Computed values

[HSE06] AcThPS3 (P21/m): calculated lowest direct bandgap = 0.79 eV
[r2SCAN] LiCaPb (P-6m2): V/N = 25.8 Å^3/atom; vs experimental value: volume = 25.73 Å³/atom (293 K, diffraction)